Calculated properties

crystal, symmetry, case, observed, functional, remark, result
PtSe₄Sn, "P3̄m1, #164", "neutral vacancy on the Sn sublattice (VSn), 24-atom supercell, elemental reference states", -, rev-vdW-DF2, -, ΔE_f 2.91 eV
Ga₂SeY₂ (112̄0) surface, "R3̄m, #166", 4.1 Å thin film, -, DFT (PBEsol), -, specific surface energy 1.27 J/m²
P₃Sc₄Se, "Pm3̄m, #221", -, -, r2SCAN meta-GGA, -, K_0 102 GPa
Tl2MnSnTe4, I-42m, "neutral Te-on-Sn antisite, 32-atom cell", -, r²SCAN+rVV10, not the ground state, calculated widest gap in the density of states around E_F 0.363 eV; calculated ε(lowest unoccupied) − ε(highest occupied) 0.363 eV
L12 Fe₃Ga, -, "Hg incorporated on the Ga sublattice (HgGa), x_Hg = 12.5%", -, r2SCAN meta-GGA, -, electronic density of states near the Fermi level (within about 0.4 eV) 0.517 states/eV per atom; spin polarization around the Fermi energy -49.10 %; total spin moment m_s of the cell 59.34 Bohr magnetons; maximum local spin moment 2.669 Bohr magnetons
CaPtAl3, Fmm2, -, -, DFT (PBEsol), -, V/N 19.4 A^3/atom
Ca2PdNi3As4, P-4m2, "neutral Pd-on-Ca antisite, 30-atom cell, from the pure elements", -, r2SCAN meta-GGA, -, ΔE_f 3.63 eV
ordered YOBr₀.₅I₀.₅, "P4mm, #99", -, -, DFT-LDA, -, ΔH_f -3.26 eV per atom
Pb3Sn3S2Se4, P-3m1, "(10-10) surface, 7.3 Å film", -, HISS, -, electron affinity χ 4.13 eV
CaMg₃Zn₈, "Cm, #8", "neutral vacancy on the Mg sublattice (VMg) (next to 4 Mg and 12 Zn), simulation box of 36 atoms", -, DFT (PBEsol), -, electronic density of states near the Fermi level (within about 0.4 eV) 0.316 states/eV per atom
MnIrCoAl, F-43m, -, -, DFT (PBEsol), -, lattice constant a 5.834 Å; crystal density 11.14 g/cm3; ⟨d_NN⟩ 2.526 Å; minimum atomic pair distance r_min 2.526 Å
NiTa, "P6₃/mmc, #194", "Ag incorporated on the Ni sublattice (AgNi), 1-in-18 replacement", -, r2SCAN meta-GGA, -, lattice constant a 4.953 Å; length of lattice vector c 8.038 Å; avg. dopant–NN distance (12 neighbors) 2.749 Å; volume change per atom 1.325 %
Ge₃LaNi (100) surface, "I4mm, #107", 6.6 Å thin film, -, DFT-LDA, doubtful: it includes the strain energy of another functional's geometry, specific surface energy 1.12 J/m²
Cu₄Ga₄Sr, "I4/m, #87", -, -, DFT (PBEsol), -, ΔH_f -0.18 eV per atom
GeLaTa, "P4/nmm, #129", "Ga incorporated on the Ge sublattice (GaGe), 1-in-8 replacement", -, DFT (PBEsol), -, electronic density of states near the Fermi level (within about 0.4 eV) 0.792 states/eV per atom
H₂O₅V₂ (100) surface, "C2/m, #12", 6.0 Å thin film, -, HSE06 hybrid DFT, -, net spin moment 0.22 μB/atom
Cr₄CuGaS₈, "F4̄3m, #216", -, "ordered moment = 2.47 μB (for Cr, 2 K, powder neutron diffraction)", DFT (PBEsol), "not the ground state; doubtful: the moment doesn't fit the electron count, so bands are partly filled on this k-mesh", electronic density of states near the Fermi level (within about 0.4 eV) 0.272 states/eV per atom; spin polarization around the Fermi energy 75.02 %; maximum local spin moment 2.700 Bohr magnetons
Br₃ClGeRb₂ (100) surface, "Immm, #71", 10.3 Å thin film, -, DFT (PBEsol), -, valence band maximum below the vacuum level 4.67 eV
CuLaNiY (010) surface, "Amm2, #38", 11.3 Å thin film, -, DFT-LDA, -, electronic density of states near the Fermi level (within about 0.2 eV) 0.840 states/eV per atom
AgAl₃CuPt, "Pmm2, #25", "neutral Pt on the Ag site (PtAg), 24-atom supercell, elemental reference states", -, DFT (PBEsol), -, ΔE_f -0.85 eV
TiV2NbO8, Pm, "S substituting for O (site 4 of 8), 1 in 16", -, DFT (PBEsol), -, electronic density of states near the Fermi level (within about 0.4 eV) 0.306 states/eV per atom; spin polarization around the Fermi energy 43.39 %; total spin moment m_s of the cell 4.025 Bohr magnetons; maximum local spin moment 0.879 Bohr magnetons
C₅NbZr₄, "R3̄m, #166", -, -, PET-OMAD-S (machine-learned potential), -, G_Hill 154.2 GPa; aggregate Young's modulus Y (VRH) 378.2 GPa; C11 424.8 GPa; C12 119.5 GPa; C13 144.6 GPa; C33 405.5 GPa
In₄Ti₅, "I4/mmm, #139", -, -, HSE06 hybrid DFT, doubtful: it includes the strain energy of another functional's geometry, ΔH_f -0.15 eV per atom
Ag₂CrF₈Ga (010) surface, "Cmmm, #65", 7.6 Å thin film, -, r2SCAN meta-GGA, -, maximum local spin moment 2.540 Bohr magnetons